Simulation summary

r2SCAN predicts that YSc3In2N6 (Amm2) has a unit cell dimension a of 4.646 Å, a length of lattice vector b of 4.647 Å, a unit-cell edge length c of 13.87 Å, a mass density of 5.964 g/cm^3, an average distance from each atom to its closest neighbor of 2.254 Å and a minimum first-shell distance around In of 2.280 Å.
r2SCAN predicts that TaAsS (Immm) has a formation enthalpy of -0.73 eV per atom.
MACE-MPA-0 (machine-learned potential) gives Sc2TiLaO6 (R3, #146) a lowest zone-center optical phonon frequency (negative if imaginary) of 103.6 cm^-1.
r2SCAN predicts that Rb3ReO4 (Imm2) has a theoretical minimum direct energy gap of 2.251 eV.
PBEsol predicts that Mg3RuPd2Sn3 (P-62m) has a lowest zone-center optical phonon frequency (negative if imaginary) of 85.94 cm^-1.
HSE06 predicts that Pb4Nb2O9 (P6_3/m, #176) (cell parameters taken from Ba4Nb2O9) has a theoretical minimum direct energy gap of 3.638 eV.
r2SCAN predicts that MgSn3N4 (Pm-3m) has a bulk modulus B of 168 GPa.
mBEEF gives ordered Rb2MgSn0.5Si0.5 (Amm2, #38) a volume of 41.2 Å³/atom.
PBEsol predicts that B2 strontium oxide has a volume of 14.7 Å³/atom. Experimentally, SrO (Fm-3m) has a volume of 17.18 Å³/atom (diffraction).
r2SCAN predicts that MnPtNiAl (F-43m, #216) (under an applied pressure of 4 GPa) has a theoretical energy gap of 0.00 eV.
r2SCAN predicts that Sc3IrZn2 (I4/mmm, #139) ((001) biaxial strain, ε = +1%) has a volume of 17.9 Å³/atom.
r2SCAN predicts that Ag3Pd3InSb (Imm2, #44) (under biaxial strain of +2.4% in the (010) plane, other dimensions fixed) has an average distance from each atom to its closest neighbor of 2.796 Å, a minimum first-shell distance around Pd of 2.743 Å and a largest Pd–ligand distance in the first coordination shell of 3.439 Å.
r2SCAN predicts that YIrAl (P-62m, #189) has an average DOS within approximately ±0.2 eV of the Fermi level of 0.662 states/eV per atom.
MACE-MPA-0 (machine-learned potential) gives CuAgNiSn2 (P3m1, #156) a Hill-averaged shear modulus G_H of 22.85 GPa, a modulus of elasticity (Hill average) of 62.78 GPa, an elastic modulus C11 of 113.6 GPa, an elastic modulus C12 of 82.79 GPa, an elastic modulus C13 of 54.06 GPa and an elastic modulus C33 of 135.4 GPa.
rVV10 predicts that C6Br6 (P2_1/c, #14) has a m_h* (harmonic average over directions) of 1.984 m₀.
PET-OMat-S (machine-learned potential) predicts that SrCd2Sn2 (P2_1/m, #11) has a Hill-averaged shear modulus G_H of 12.58 GPa, a modulus of elasticity (Hill average) of 34.05 GPa, a ν (Hill average) of 0.354, a longitudinal wave speed c_L in a polycrystal of 2.980 km s⁻¹, a polycrystalline transverse sound velocity of 1.418 km s⁻¹ and a Debye temperature Θ_D from the average sound velocity of 154.2 K.